| compound | space group | theory | remark | result | lab value |
|---|---|---|---|---|---|
| HfO2(010) [Pbca] deposited on Y3TaO7(010) | - | r2SCAN+rVV10 with HSE06 band edges | - | valence-band offset (HfO2 minus Y3TaO7) -2.01 eV; conduction-band offset (HfO2 minus Y3TaO7) -1.07 eV | - |
| Re(10-10) on a CaS(100) substrate | - | r2SCAN+rVV10 | this method failed a lab check: work of separation | interfacial work of separation 1.21 J/m² | - |
| interface of LaAl0.75Y0.25O3 with Sr0.5Pb0.5Sn0.75Ge0.25O3, coherently strained to (001)-oriented SrTiO3 | - | a dielectric-dependent hybrid+SOC | - | valence-band offset (LaAl0.75Y0.25O3 minus Sr0.5Pb0.5Sn0.75Ge0.25O3) -0.547 eV; calculated bandgap of LaAl0.75Y0.25O3 6.40 eV; calculated bandgap of Sr0.5Pb0.5Sn0.75Ge0.25O3 2.94 eV | - |
| TmTl(110) on an InNbO4(110) substrate | - | r2SCAN+rVV10 | - | shortest interfacial contact distance 2.07 Å; dipole potential step across the interface -0.0339 eV | - |
| Cmcm Pd3Te2(010) on Pbca PdS2(001) | - | r2SCAN+rVV10 | - | shortest interfacial contact distance 2.35 Å; dipole potential step across the interface -0.0250 eV | - |
| TiAl3(001) on an Ir2Si(100) substrate | - | r2SCAN+rVV10 | - | interfacial work of separation 5.81 J/m²; shortest interfacial contact distance 2.34 Å; ΔΦ (TiAl3 relative to Ir2Si) -0.276 eV | - |
| hexagonal MoTe2(0001) deposited on MgH2(100) | - | r2SCAN+rVV10 with HSE06 band edges | - | valence-band offset (MoTe2 minus MgH2) 1.86 eV; conduction-band offset (MoTe2 minus MgH2) -1.81 eV | - |
| bilayer MgMoTeO6 | - | r2SCAN+rVV10 | - | work of adhesion 0.514 J/m²; shear stiffness 47.9 GPa/nm; interlayer gap d_gap (nucleus to nucleus) 1.27 Å | - |
| ordered ZnTe0.5Se0.5 | R3m | hybrid DFT (HSE06) | - | calculated direct gap E_g^dir 1.55 eV; calculated band-gap energy (incl. SOC) 1.26 eV | ZnTe0.5Se0.5 (alloy, F-43m): band gap 2.3 eV |
| ZnCr2O4(111) deposited on K2SO4(100) | - | r2SCAN+rVV10 with HSE06 band edges | - | valence-band offset (ZnCr2O4 minus K2SO4) 1.80 eV; conduction-band offset (ZnCr2O4 minus K2SO4) -1.53 eV | - |
| Fm-3m Al(111) on Immm K2PtS2(001) | - | r2SCAN+rVV10 | - | shortest interfacial contact distance 3.48 Å; dipole potential step across the interface 1.99 eV | - |
| InS(100) deposited on GaP(110) | - | r2SCAN+rVV10 with HSE06 band edges | - | valence-band offset (InS minus GaP) -1.37 eV; conduction-band offset (InS minus GaP) -1.69 eV | - |
| Mg(0001) on RbTbSe2(10-14), lattice match 2 | - | r2SCAN+rVV10 with HSE06 band edges | this method failed a lab check: a barrier's change between two metals on one substrate; 4f levels left out | n-type Schottky barrier height 0.533 eV; p-type Schottky barrier height 2.01 eV | - |
| amorphous Al0.9B0.1O1.5 on GaN | - | DFT (r2SCAN) | a learned potential made the glass | gate dielectric density 2.74 g/cc; optical permittivity of the dielectric 2.55 | - |
| HfTe2(0001) on InSb(110) | - | r2SCAN+rVV10 with HSE06 band edges | this method failed a lab check: a barrier's change between two metals on one substrate | n-type Schottky barrier height 0.0936 eV; p-type Schottky barrier height -0.00488 eV | - |
| La2O2Se(0001) on a BaSnO3(100) substrate, lattice match 3 | - | r2SCAN+rVV10 | - | interfacial work of separation 1.43 J/m²; shortest interfacial contact distance 2.02 Å; dipole potential step across the interface -0.232 eV | - |
| FeB2 | Pnma | DFT (r2SCAN) | - | V/N 7.1 A^3/atom | FeB2 (P6/mmm): volume 8.12 Å³/atom (diffraction) |
| CaF2(111) on a MgAl2Se4(0001) substrate, lattice match 2 | - | r2SCAN+rVV10 | - | interfacial work of separation 0.199 J/m²; shortest interfacial contact distance 3.09 Å; dipole potential step across the interface 0.126 eV | - |
| ThTaN3 | Pnma | DFT (r2SCAN) | - | volumetric mass density 11.54 g/cc; E_compound − E_competing phases -174 meV atom⁻¹; cohesive energy E_c 7.36 eV/atom | - |
| P63/mmc LaSeF(10-14) on P4/nmm BaHCl(101), fit 4 | - | r2SCAN+rVV10 with HSE06 band edges | - | valence-band offset (LaSeF minus BaHCl) 1.04 eV; conduction-band offset (LaSeF minus BaHCl) -0.947 eV | - |
| AgScSe2(10-10) on a MoSe2(0001) substrate | - | r2SCAN+rVV10 | - | interfacial work of separation 0.256 J/m²; shortest interfacial contact distance 3.40 Å; dipole potential step across the interface 0.0354 eV | - |
| Fm-3m Na2Se(111) on F-43m ZnSe(111)B, fit 4 | - | r2SCAN+rVV10 with HSE06 band edges | - | valence-band offset (Na2Se minus ZnSe) 0.178 eV; conduction-band offset (Na2Se minus ZnSe) 0.784 eV | - |
| TbTe(100) on a Mg(0001) substrate | - | r2SCAN+rVV10 | - | interfacial work of separation 0.586 J/m²; shortest interfacial contact distance 2.99 Å; ΔΦ (TbTe relative to Mg) -0.460 eV | - |
| Fd-3m C(110) on C2/m BiSe2(100) | - | r2SCAN+rVV10 | - | shortest interfacial contact distance 2.02 Å | - |